Computed values

Experimentally, CrBO3 (R-3c) has a volume of 8.59 Å³/atom (diffraction). r2SCAN+U predicts that calcite-type chromium orthoborate has a volume per atom of 8.7 Å³/atom.
DFT (r2SCAN) predicts that LaNb7Cr16 (space group P-43m) has a volume per atom of 15.0 Å³/atom.
r2SCAN+rVV10 gives Al2Mg2Se5 (space group R-3m) a volume per atom of 23.1 Å³/atom.
DFT (r2SCAN) gives As3CaK2Ta (space group Pnma) a volume per atom of 31.1 Å³/atom.